Simulation summary

L12 Ni3Ge in Pm-3m, at 4 GPa
functional: PBE
remark: without LO-TO splitting
maximum zone-center phonon frequency (no LO-TO splitting): 300 1/cm

YScAl2N4 in R-3m
functional: PET-MAD-S 1.6 (machine-learned potential)
remark: without LO-TO splitting
maximum zone-center phonon frequency (no LO-TO splitting): 747 1/cm

tetragonal TiMo₂ in I4/mmm, No. 139
functional: PBEsol
remark: without LO-TO splitting
maximum zone-center phonon frequency (no LO-TO splitting): 263 1/cm

w-boron nitride, +2% biaxial strain parallel to (101̄0)
functional: PET-OMat-S (machine-learned potential)
remark: without LO-TO splitting
maximum zone-center phonon frequency (no LO-TO splitting): 1085 1/cm
experiment: unstrained BN (hexagonal, AA' stacking, P63/mmc): highest zone-centre phonon 1367 cm⁻¹ (infrared spectroscopy)

hexagonal SrCdGe in P6̄m2, No. 187
functional: PBEsol
remark: without LO-TO splitting
maximum zone-center phonon frequency (no LO-TO splitting): 196 1/cm

rhombohedral strontium nitride iodide in R3̄m, No. 166
functional: PBEsol
remark: without LO-TO splitting
maximum zone-center phonon frequency (no LO-TO splitting): 351 1/cm

wurtzite AlN in P63mc, +2.4% biaxial strain in the (0001) plane
functional: PBEsol
remark: without LO-TO splitting
maximum zone-center phonon frequency (no LO-TO splitting): 696 1/cm
experiment: AlN (F-43m): highest zone-centre phonon 646 cm⁻¹ (film, infrared spectroscopic ellipsometry)

rhombohedral W₅Ti₃ in R32, No. 155
functional: EAM (force field)
remark: without LO-TO splitting
maximum zone-center phonon frequency (no LO-TO splitting): 372 1/cm

fluorite-type cobalt disilicide in Fm3̄m, No. 225, +1% [110] uniaxial strain
functional: PBEsol
remark: without LO-TO splitting
maximum zone-center phonon frequency (no LO-TO splitting): 345 1/cm

cubic strontium monosulfide in Fm3̄m, No. 225, lattice fixed to that of CaS
functional: r2SCAN
remark: without LO-TO splitting
maximum zone-center phonon frequency (no LO-TO splitting): 257 1/cm
experiment: unstrained SrS (NaCl type, Fm-3m): zone-centre TO phonon 194 cm⁻¹

γ-titanium monoaluminide, +3% biaxial strain parallel to (001)
functional: r2SCAN
remark: without LO-TO splitting
maximum zone-center phonon frequency (no LO-TO splitting): 313 1/cm

hexagonal tripotassium antimonide
functional: PET-OMAD-S (machine-learned potential)
remark: without LO-TO splitting
maximum zone-center phonon frequency (no LO-TO splitting): 130 1/cm

low quartz (silicon(IV) oxide), +1.2% [0001] uniaxial strain
functional: PBEsol
remark: without LO-TO splitting
maximum zone-center phonon frequency (no LO-TO splitting): 1143 1/cm
experiment: unstrained SiO2 (P3221): highest zone-centre phonon 1157 cm⁻¹ (1.5 K, infrared reflectivity fit)

tetragonal NbMo₂ in I4/mmm, No. 139
functional: LDA
remark: without LO-TO splitting
maximum zone-center phonon frequency (no LO-TO splitting): 265 1/cm

γ-molybdenum monocarbide
functional: PBEsol
remark: without LO-TO splitting
maximum zone-center phonon frequency (no LO-TO splitting): 609 1/cm

hcp rhenium in P6₃/mmc, No. 194, at 8 gigapascals
functional: EAM (force field)
remark: without LO-TO splitting
maximum zone-center phonon frequency (no LO-TO splitting): 255 1/cm

zinc-blende aluminum monophosphide, at 1.5 gigapascals
functional: PBEsol
remark: without LO-TO splitting
maximum zone-center phonon frequency (no LO-TO splitting): 444 1/cm
experiment: AlP (F-43m) at ambient pressure: zone-centre TO phonon 13.2 THz

alpha-Sn in Fd-3m
functional: PET-OMat-S (machine-learned potential)
remark: without LO-TO splitting
maximum zone-center phonon frequency (no LO-TO splitting): 178 1/cm
experiment: Sn (alpha (diamond cubic), Fd-3m): highest zone-centre phonon 196.7 cm⁻¹ (film, 300 K, Raman mapping)

cubic CaAuAs in F4̄3m, No. 216
functional: PBEsol
remark: without LO-TO splitting
maximum zone-center phonon frequency (no LO-TO splitting): 210 1/cm

RhCuAl2 in Fm-3m
functional: PET-OMat-S (machine-learned potential)
remark: without LO-TO splitting
maximum zone-center phonon frequency (no LO-TO splitting): 297 1/cm

rhombohedral Ni₃O₂ in R3̄m, No. 166
functional: PBEsol
remark: without LO-TO splitting
maximum zone-center phonon frequency (no LO-TO splitting): 697 1/cm

fluorite-type SrCl2 in Fm-3m
functional: PBEsol
remark: without LO-TO splitting
maximum zone-center phonon frequency (no LO-TO splitting): 180 1/cm

rhombohedral TiSiC₂ in R3m, No. 160, +1% biaxial strain parallel to (0001)
functional: PBEsol
remark: without LO-TO splitting
maximum zone-center phonon frequency (no LO-TO splitting): 745 1/cm

cubic ZnCu₂Ge in Fm3̄m, No. 225
functional: PET-OMat-S (machine-learned potential)
remark: without LO-TO splitting
maximum zone-center phonon frequency (no LO-TO splitting): 151 1/cm

cubic TiNbMoRu in F4̄3m, No. 216
functional: r2SCAN
remark: without LO-TO splitting
maximum zone-center phonon frequency (no LO-TO splitting): 265 1/cm

tetragonal TiVGe₂ in P4/mmm, No. 123
functional: MACE-MPA-0 (machine-learned potential)
remark: without LO-TO splitting
maximum zone-center phonon frequency (no LO-TO splitting): 266 1/cm

hexagonal AlRhCu₆ in P6̄m2, No. 187
functional: MACE-MPA-0 (machine-learned potential)
remark: without LO-TO splitting
maximum zone-center phonon frequency (no LO-TO splitting): 266 1/cm

orthorhombic Ti₂NbMoN₄ in Cmmm, No. 65
functional: PET-MAD-S 1.6 (machine-learned potential)
remark: without LO-TO splitting
maximum zone-center phonon frequency (no LO-TO splitting): 595 1/cm

hexagonal MgZnO₂ in P6̄m2, No. 187
functional: rigid-ion Morse (force field)
remark: without LO-TO splitting
maximum zone-center phonon frequency (no LO-TO splitting): 632 1/cm

tetragonal Ti₂RuCu in P4/mmm, No. 123
functional: PET-OMAD-S (machine-learned potential)
remark: without LO-TO splitting
maximum zone-center phonon frequency (no LO-TO splitting): 315 1/cm

tetragonal SnSiO₄ in I4̄, No. 82, -1.2% [001] uniaxial strain
functional: PBEsol
remark: without LO-TO splitting
maximum zone-center phonon frequency (no LO-TO splitting): 939 1/cm

strontiofluorite (strontium difluoride)
functional: PET-OMAD-S (machine-learned potential)
remark: without LO-TO splitting
maximum zone-center phonon frequency (no LO-TO splitting): 280 1/cm
experiment: highest zone-centre phonon 383 cm⁻¹ (fluorite, 300 K)